Q: What does HSE06@PBE give for ordered Ba$_{0.5}$Sr$_{0.5}$ZrO$_{3}$ (Cmcm)?
A: The computed energy band gap is 5.27 eV.

Task: estimate the DFT-r2SCAN result for ruthenium cobalt palladium silicide (RuCoPdSi$_{6}$) (P3m1) (remark: doubtful: it includes the strain energy of another functional's geometry).
Answer: formation energy per atom -0.29 eV/atom

Task: estimate the PBE+rVV10L result for KCo$_{2}$SbAs (I4mm) (uniaxial [001] strain of -2.25%, laterally clamped).
Answer: DOS near E$_{F}$ (about ±0.2 eV) 0.438 states/eV per atom

Q: What does DFT-PBE give for SnGeSiO$_{6}$ (P2) (remark: doubtful)?
A: The m$_{h}$* (harmonic average over directions) is 2.883 m0.

Task: estimate the HSE06@PBE result for ZrS$_{2}$ (zirconium(IV) sulfide) (Pca2$_{1}$) (uniaxial strain ε = -0.75% along [100]).
Answer: computed minimum direct energy gap 2.174 eV

Task: estimate the DFT-HSE06 result for a 2D form of ordered In$_{0.5}$Ga$_{0.5}$S (cell parameters taken from InGaSe$_{2}$).
Answer: computed energy band gap 1.85 eV

Task: estimate the PET-OMat-S (machine-learned potential) result for Mo$_{2}$CoNi intermetallic (Pmmm).
Answer: formation energy per atom 0.01 eV/atom

Q: What does PW91 give for a 2D form of GeGa$_{2}$Te$_{4}$?
A: The DOS near E$_{F}$ (about ±0.2 eV) is 0.250 states/eV per atom.

Task: estimate the DFT-PBE result for cubic perovskite CsCaF3 (Pm-3m) (remark: without LO-TO splitting).
Answer: highest Γ-point phonon frequency 333 cm⁻¹

Q: What does DFT-PBE give for yttrium cobalt boride (Y$_{3}$Co$_{13}$B$_{2}$) (P6/mmm)?
A: The net magnetic moment μ is 0.79 μ_B/atom.

Task: estimate the DFT-PBE result for LuRu$_{5}$ intermetallic (P6/mmm).
Answer: atomic volume 16.7 Å³ per atom

Task: estimate the rev-vdW-DF2 result for bismuth ruthenium oxide (BiRuO$_{3}$) (P4mm) (pressurized to 10 GPa).
Answer: atomic volume 12.1 Å³ per atom

Q: What does optB88-vdW give for H$_{2}$CoO$_{2}$ (P$\bar{3}$m1) ((0001) plane strained biaxially by -1.6%) (remark: doubtful: the average over energy may be far from the value at the Fermi level itself, and can even change the other way)?
A: The DOS near E$_{F}$ (about ±0.2 eV) is 0.894 states/eV per atom.

Q: What does DFT-PBE give for MnFe4Co3 (Cmm2) (+0.75% biaxial strain in the (001) plane)?
A: The computed energy band gap is 0.00 eV.

Task: estimate the mBJ result for ScLuTa2O8 (P2).
Answer: effective mass of electrons 2.09 m0

Task: estimate the PBE+D3(BJ) result for InGa$_{2}$As$_{2}$Sb (P3m1) (uniaxial strain ε = +2.4% along [1$\bar{1}$00]).
Answer: atomic volume 27.7 Å³ per atom

In experiments on Zr0.5Ti0.5O2 (alloy, Pbcn), the band gap is 3.65 eV (diffuse reflectance at room temperature).
Q: What does DFT-HSE06 give for ordered Zr$_{0.5}$Ti$_{0.5}$O$_{2}$ (Cmmm)?
A: The computed minimum direct energy gap is 3.778 eV.

Q: What does DFT-PBEsol give for a 2D form of ordered In$_{0.5}$Ga$_{0.5}$Se$_{0.5}$Te$_{0.5}$ (under an in-plane biaxial strain of -1.2%)?
A: The average nearest-neighbour interatomic distance is 2.609 Å, the separation of the outermost nuclei along the surface normal is 5.251 Å, the minimum first-shell distance around In is 2.600 Å and the distance from In to its farthest first-shell neighbor is 2.772 Å.

Q: What does DFT-PBE give for Sr3Ni2O5 (Immm) (+2.4% biaxial strain in the (100) plane)?
A: The atomic volume is 14.4 Å³ per atom.

Task: estimate the MACE-MPA-0 (machine-learned potential) result for titanium cobalt oxide (TiCo$_{3}$O$_{6}$) (R3).
Answer: elastic stiffness c44 46.61 GPa, ν (Hill average) 0.344, longitudinal sound velocity v$_{l}$ (polycrystalline) 6.413 km s⁻¹, polycrystalline transverse sound velocity 3.130 km s⁻¹ and Debye temperature from elastic constants 484.9 K

Q: What does CHGNet 0.3.0+D3(BJ) (machine-learned potential) give for Cd$_{2}$AsCl (R3m) ((0001) plane strained biaxially by +1.2%) (remark: doubtful: it relaxed to a cell whose proportions differ from the given one's by over 8%)?
A: The strain energy per atom is 1.646 meV/atom and the mean in-plane stress σ$_{∥}$ (positive = tensile) is 0.692 GPa.

Q: What does SevenNet-0 (machine-learned potential) give for MgSc2N2F2 (F-43m)?
A: The compression modulus is 96 GPa.

Experiment gives unstrained ZnSe (F-43m) a volume of 22.55 Å³/atom (diffraction).
Q: What does DFT-PBEsol give for zinc-blende ZnSe (F-43m) (+2.4% biaxial strain in the (001) plane)?
A: The atomic volume is 22.8 Å³ per atom.

Task: estimate the DFT-r2SCAN result for LiNi$_{3}$O$_{2}$F$_{6}$ (P2$_{1}$/c).
Answer: net magnetic moment μ 0.58 μ_B/atom

Task: estimate the DFT-r2SCAN result for vanadium iron carbide (VFeC) (P3m1) (uniaxial strain ε = +0.8% along [0001]).
Answer: DOS near E$_{F}$ (about ±0.2 eV) 0.695 states/eV per atom, average Fermi velocity 2.701 10⁵ m/s, spin polarization ratio near the Fermi energy 26.31 % and max. atomic spin moment m$_{s}$ 1.869 Bohr magnetons

Q: What does DFT-PBE give for lithium nickel hydride (Li$_{2}$NiH$_{4}$) (I4/mmm) (cell parameters taken from Li$_{2}$PdH$_{4}$)?
A: The compression modulus is 17 GPa.

Measurements on unstrained Al2Se3 (defect wurtzite, P63mc) find a band gap of 3.1 eV (300 K).
Q: What does GLLB-SC give for Al$_{2}$Se$_{3}$ (aluminium selenide) (R3) (+2.25% biaxial strain parallel to (0001), zero out-of-plane strain)?
A: The computed energy band gap is 2.45 eV.

Task: estimate the DFT-PBE result for PtAu (P4/mmm).
Answer: DOS near E$_{F}$ (about ±0.2 eV) 0.812 states/eV per atom, VRH shear modulus G 32.84 GPa, Young's modulus (Voigt–Reuss–Hill average) 93.11 GPa, elastic stiffness c11 261.0 GPa, elastic stiffness c12 145.1 GPa and elastic stiffness c13 168.5 GPa

Task: estimate the MACE-MPA-0 (machine-learned potential) result for tantalum ruthenium carbide (Ta$_{3}$RuC$_{2}$) (P6$_{3}$/mmc).
Answer: atomic volume 13.0 Å³ per atom

Q: What does MACE-MPA-0 (machine-learned potential) give for ordered In$_{0.2}$Ga$_{0.8}$As (R3m) (remark: without LO-TO splitting)?
A: The highest Γ-point phonon frequency is 250 cm⁻¹.

Q: What does DFT-PBEsol give for cesium copper chloride (CsCu$_{2}$Cl$_{3}$) (Cmcm)?
A: The m$_{h}$* (harmonic average over directions) is 3.082 m0.

Q: What does DFT (LDA) give for scandium lanthanum nitride (Sc$_{3}$LaN) (Pm$\bar{3}$m)?
A: The compression modulus is 86 GPa.